- LaY5O9 (#8): PBE lattice parameter along the a axis 14.12 Å, b 3.551 Å, c-axis lattice parameter 8.745 Å, β (conventional cell) 99.44 degrees
- Cu3AgI4 (P-43m), Cd substituting for Ag, 1 in 4: PBEsol lattice parameter along the a axis 6.133 Å, average distance from the dopant site to its 4 nearest neighbors 2.967 Å, relative change in volume per atom 1.820 %
- Ag3BO3 (#167): PBE lattice parameter along the a axis 9.825 Å [experiment: a = 9.878, c = 13.512 Å (diffraction)]
- delafossite PdCoO2 (R-3m), Fe substituting for Co, 1 in 7: PBE lattice parameter along the a axis 2.866 Å, c-axis lattice parameter 17.85 Å, average distance from the dopant site to its 6 nearest neighbors 1.917 Å, relative change in volume per atom 0.334 %